First-principles data

Experimentally, unstrained Ca2V2O7 (P-1) has a band gap of 2.67 eV (powder, UV-visible absorption edge). We ran HSEsol on Ca2V2O7 (P-1) ((001) biaxial strain, ε = +1%) and found that its computed smallest direct gap is 4.512 eV. We ran DD-RSH-CAM on delafossite AgAlO2 (R-3m) (-1% biaxial strain in the (0001) plane) and found that its computed smallest direct gap is 5.049 eV. We ran M06-2X on CdAlPSe (R3m) (keeping the CdAlAsSe lattice) and found that its computed smallest direct gap is 4.271 eV. We ran MGGAC on Be3HgTe4 (P-43m) (+1.5% biaxial strain in the (110) plane) and found that its computed smallest direct gap is 1.793 eV. We ran DSH+SOC on BeCdZn2Te4 (R3m) and found that its computed smallest direct gap is 2.091 eV. We ran r2SCAN on ordered CdS0.6Se0.4 (I-4m2) (uniaxial [001] strain of -1%) and found that its computed smallest direct gap is 1.276 eV. We ran HSE06 on LiBiOSe (P4/nmm) (-2.25% biaxial strain in (001), no Poisson relaxation) and found that its computed smallest direct gap is 2.402 eV. When NiO2 (P63mc) ((0001) biaxial strain, ε = -1.5%) is calculated with LDA, the computed smallest direct gap is 1.185 eV. We ran HSEsol on ordered Hg0.5Cd0.5Te (P3m1) (keeping the PbCdTe2 lattice) and found that its computed smallest direct gap is 0.358 eV. When LiSe (Cmce) is calculated with B3LYP, the computed smallest direct gap is 2.316 eV. We ran HISS on orthorhombic Bi2SiO5 (Cmc21) ((100) biaxial strain, ε = -1.5%) and found that its computed smallest direct gap is 4.817 eV. When Cd3PClI2 (Pm) is calculated with DSH, the computed smallest direct gap is 2.884 eV. We ran GW (G₀W₀@HSE06) on TaN (I41md) ((001) biaxial strain, ε = +1.6%) and found that its computed smallest direct gap is 1.208 eV. We ran HSE06 on Al3PSb2 (Pmm2) and found that its computed smallest direct gap is 1.054 eV. When 2H-CuAlO2 ((10-10) biaxial strain, ε = +1.6%) is calculated with WC, the computed smallest direct gap is 2.455 eV. When ScYN2 (Pmmn) is calculated with r2SCAN+rVV10, the computed smallest direct gap is 0.437 eV. We ran B3LYP+SOC on ZrMnCoGe (F-43m) ((001) biaxial strain, ε = +1.5%) and found that its computed smallest direct gap is 1.650 eV, its energy relative to the unstrained cell is 6.679 meV/atom and its mean in-plane stress, positive in tension is 5.011 GPa. We ran HSE06+D3 on NO2 (P-1) (pressurized to 2 GPa) and found that its computed smallest direct gap is 4.099 eV. When Na2PbGeSe4 (Cm) ((010) biaxial strain, ε = +1.5%) is calculated with HSE06, the computed smallest direct gap is 2.291 eV. We ran SOGGA11-X on Be3ZnS3Se (R3m) and found that its computed smallest direct gap is 5.852 eV. We ran r2SCANh on ordered In0.8Al0.2As (R3m) and found that its computed smallest direct gap is 0.896 eV. When Sb2Se3 (orthorhombic, Pnma) is measured, the smallest direct gap is 1.17 eV (298 K). We ran r2SCAN-L on Sb2Se3 (P-3m1) and found that its computed smallest direct gap is 0.256 eV. When InPS2Se2 (C2) is calculated with HSE06, the computed smallest direct gap is 3.068 eV. Measurements on Ba2BiTaO6 (R-3) find a band gap of 3.2 eV (film, 40 nm, optical absorption). When rhombohedral double perovskite Ba2BiTaO6 is calculated with TASK, the computed smallest direct gap is 3.575 eV.